DFT results

Q: What does OFR2 give for SnCaF6 (space group No. 225)?
A: The volume is 18.6 Å³/atom.

Q: What does HSE06 give for Sr2HfPtO6 (space group Fm-3m) (at 5 GPa)?
A: The computed band gap is 3.87 eV.

Task: estimate the PET-OMAD-S (machine-learned potential) result for Au2Mg2Ca3P4 (space group No. 164).
Answer: volume 20.6 Å³/atom

Q: What does GGA-PBEsol give for SnFeTi (space group No. 194)?
A: The density of states within about 0.2 eV of the Fermi level is 0.939 states/eV per atom.

Q: What does HSE06 give for Zn5CdS6 (space group No. 146) (under uniaxial strain of +3% in the [11-20] direction)?
A: The lattice constant a is 6.727 Å, the lattice constant c is 18.95 Å, the density is 4.153 g/cm³, the mean distance to the nearest neighbour is 2.369 Å, the shortest distance from S to its first shell of neighbours is 2.341 Å and the longest distance from S to its first shell of neighbours is 2.532 Å.

Q: What does vdW-DF-C09 give for ZnNbF6 (space group Fm-3m) (remark: without LO-TO splitting)?
A: The top optical phonon is 696 cm-1.

Task: estimate the GGA-PBEsol result for NiFe2Hf3 (space group No. 139) (I4/mmm configuration, 67% heteroatomic pairs).
Answer: computed band gap 0.00 eV

Q: What does GGA-PBEsol give for Cr3Ge (space group Pm-3n) (+0.5% uniaxial strain along [111])?
A: The volume is 11.7 Å³/atom.

Task: estimate the HSE06 result for Al2AgCuS3Te (space group No. 6).
Answer: volume 22.6 Å³/atom

Q: What does r²SCAN give for CsBr (space group Pm-3m) (on the lattice of TlBr)?
A: The mean electron mass is 0.46 m_e.

Task: estimate the SevenNet-l3i5 (machine-learned potential) result for Mg4SSe2Te (space group No. 5).
Answer: energy of formation -1.18 eV/atom

Task: estimate the mBEEF result for Al2PtRu (space group No. 47) (P4/mmm configuration, 33% heteroatomic pairs).
Answer: density of states within about 0.4 eV of the Fermi level 0.216 states/eV per atom

Task: estimate the GGA-PBEsol result for Ag2CdSiTe4 (space group I-4).
Answer: computed band gap 0.54 eV

Q: What does HSE06 give for Rb3RhO4 (space group I4/mmm) (-1% uniaxial strain along [100])?
A: The largest spin moment on one atom is 0.918 μB.

Q: What does r²SCAN give for gamma-GaSe (space group No. 160)?
A: The computed band gap is 1.50 eV.
In the lab, GaSe (R3m) shows a band gap of 2.0 eV.

Q: What does r²SCAN give for Ag2NiPd9 (space group No. 123) (remark: doubtful: the k-mesh, or the interpolation on it, may be too coarse)?
A: The largest spin moment on one atom is 1.063 μB.

Q: What does TPSSh give for ZnMgHg2Se4 (space group No. 42) (remark: doubtful: it includes the strain energy of another functional's geometry)?
A: The energy relative to the I-4 order is 2.377 meV/atom.

Task: estimate the PET-MAD-S 1.6+D3(BJ) (machine-learned potential) result for C11H7N (space group No. 4) (+2.25% (001) biaxial strain, out-of-plane dimension fixed).
Answer: energy relative to the unstrained cell 0.558 meV/atom and mean in-plane stress, positive in tension 0.380 GPa

Task: estimate the GGA-PBEsol result for WBaPO6 (space group No. 149) (remark: without LO-TO splitting).
Answer: top optical phonon 789 cm-1

Q: What does MS2 give for LaPt2Ni (space group P4/mmm)?
A: The computed band gap is 0.00 eV.

Q: What does PBEsol+SOC give for LaMg2Li (space group No. 225)?
A: The density of states within about 0.2 eV of the Fermi level is 0.611 states/eV per atom.

Task: estimate the rVV10 result for MnMgSi (space group No. 129) (under uniaxial strain of +1.2% in the [001] direction).
Answer: net moment 0.58 μB/atom

Q: What does PET-MAD-S 1.6 (machine-learned potential) give for YSc2Pd3 (space group P4/mmm) (+1.6% biaxial strain in the (001) plane)?
A: The energy relative to the unstrained cell is 4.382 meV/atom and the mean in-plane stress, positive in tension is 2.289 GPa.

Task: estimate the GGA-PBEsol result for Ga2Al4P3Sb3 (space group P-4m2).
Answer: computed band gap 0.42 eV